{"formula": "orthorhombic Hg₃Pb₃Se₈Zn₂", "sg": "Cmm2", "xc": "DFT (LDA)", "ΔE_f [eV/atom]": -0.29}
{"formula": "Sn2S3Se", "sg": "Pmc21", "case": "-2% uniaxial strain along [010]", "xc": "SevenNet-0+D3(BJ) (machine-learned potential)", "cell volume per atom [Å³ per atom]": 23.0}
{"formula": "trigonal ordered HgS₀.₅Te₀.₅", "sg": "P3m1", "case": "-0.5% biaxial strain in the (0001) plane", "xc": "DFT-PBEsol", "(0001) out-of-plane strain [%]": 0.412}
{"formula": "hexagonal AsBInN", "sg": "P6̄m2", "xc": "PBE+D3(BJ)", "bulk modulus [GPa]": 65}
{"formula": "Ga5P3As2", "sg": "R3m", "xc": "SevenNet-l3i5 (machine-learned potential)", "lowest zone-center optical phonon frequency (negative if imaginary) [cm-1]": 45.33}
{"formula": "gamma-N₃Nb₄", "case": "+2% biaxial strain in the (001) plane", "xc": "SevenNet-0 (machine-learned potential)", "cell volume per atom [Å³ per atom]": 12.5}
{"formula": "tetragonal terbium phosphide", "sg": "I4/mmm", "xc": "DFT-PBE", "a-axis length [Å]": 4.029, "lattice constant c [Å]": 5.693, "density ρ [g/cm3]": 6.824, "average distance from each atom to its closest neighbor [Å]": 2.846}
{"formula": "1T-platinum diselenide", "sg": "P3̄m1", "case": "+1.2% biaxial strain in the (0001) plane", "xc": "vdW-DF-C09", "D(E) averaged from about 0.2 eV below to about 0.2 eV above E_F [states/eV per atom]": 0.253, "strain-induced change in total energy [meV per atom]": 2.961, "mean in-plane stress (negative in compression) [GPa]": 1.907}
{"formula": "hexagonal Bi₂Br₂SbTa", "sg": "P6̄m2", "case": "on the lattice of SbTaBi2Cl2", "xc": "DFT (LDA)", "D(E) averaged from about 0.2 eV below to about 0.2 eV above E_F [states/eV per atom]": 0.476}
{"formula": "rhodium", "xc": "DFT-PBE", "C44 [GPa]": 187.8, "ν_H": 0.249, "v_L (polycrystal) [km s⁻¹]": 6.183, "speed of sound (shear waves, polycrystal) [km s⁻¹]": 3.576, "Debye temperature Θ_D from the average sound velocity [K]": 489.7, "measured": "C44 = 184.1 GPa (single crystal, 300 K), Poisson's ratio = 0.26 (fcc, 293 K), longitudinal speed of sound = 6 km/s (polycrystal), transverse speed of sound = 3.47 km/s, Debye temperature = 480 K (compiled low-temperature limit)"}
{"formula": "cubic barium aluminum niobate", "sg": "Fm3̄m", "xc": "DFT-PBEsol", "bulk modulus [GPa]": 174}
{"formula": "monoclinic Ge₃HfO₈", "sg": "C2/m", "xc": "DFT-r2SCAN", "cell volume per atom [Å³ per atom]": 10.1}